DFT results

Calculations on orthorhombic MoFe2B4 (Immm, no. 71) with GGA-PBE yield an average DOS within approximately ±0.2 eV of the Fermi level of 0.537 states/eV per atom, a spin polarization ratio near the Fermi energy of -63.71 % and a highest spin moment of any atom of 0.774 Bohr magnetons.
With GGA-PBEsol, we obtain for MnP-type NiGe a V/N of 13.1 A^3/atom. As measured, NiGe (Pnma) has a volume of 13.40 Å³/atom (diffraction).